At the rMS-RPBEl level, FePdTi₂ (P4/mmm) shows a computed energy band gap of 0.00 eV. At the rev-vdW-DF2 level, YAlCl₆ (C2) (-1% biaxial strain in the (001) plane) shows a computed energy band gap of 4.35 eV. According to DFT-r2SCAN, Ca2AuO2Cl (R-3m) has a computed energy band gap of 3.33 eV. According to PBEsol+SOC, V6Ga2C (I4/mmm) has a computed energy band gap of 0.00 eV. At the DFT-PBEsol level, Ba₂IrCuO₆ (I4/m) (+2% biaxial strain in the (100) plane) shows a computed energy band gap of 0.00 eV. According to PBEsol+DMFT, Cr₃Hf₂Ta₃C₈ (P2/m) (+3% uniaxial strain along [001]) has a computed energy band gap of 0.00 eV. According to mTASK, TaNb10 (C2/m) has a computed energy band gap of 0.00 eV. At the DFT-HSE06 level, Fe₄IrNiSi₂ (P4̄m2) shows a computed energy band gap of 0.00 eV. According to DFT-HSE06, ZnCdGe2P2As2 (C2) (+4.5% shear strain between [010] and [100]) has a computed energy band gap of 1.12 eV. According to HSE06+D3, Bi₂OS₂ (P4/nmm) (-0.75% biaxial strain in the (001) plane) has a computed energy band gap of 1.32 eV. In the lab, Bi2OS2 (P4/nmm) shows an optical gap of 0.99 eV (from a Tauc plot that assumes a direct transition, at an unstated temperature, by diffuse reflectance, on a powder). According to DFT-HSE06, CoRuFe₁₆ (C2/m) has a computed energy band gap of 0.00 eV. At the DFT-PBEsol level, Pb₂ScO₃F (P4/nmm) shows a computed energy band gap of 2.08 eV. At the HSE12s level, Co3PtGe4 (C2/m) (on the lattice of Co3NiGe4) shows a computed energy band gap of 0.00 eV. At the DFT-PBEsol level, Ti₄GaC₃ MAX phase (-2% biaxial strain in the (0001) plane) shows a computed energy band gap of 0.00 eV. According to HISS, A15 Nb₃Sn (+0.8% uniaxial strain along [001]) has a computed energy band gap of 0.00 eV. Experimentally, unstrained Nb3Sn (A15, Pm-3n) has a band gap of 0 eV (a metal, no gap). At the DFT-r2SCAN level, InVO₄ (Cmcm) shows a computed energy band gap of 3.60 eV.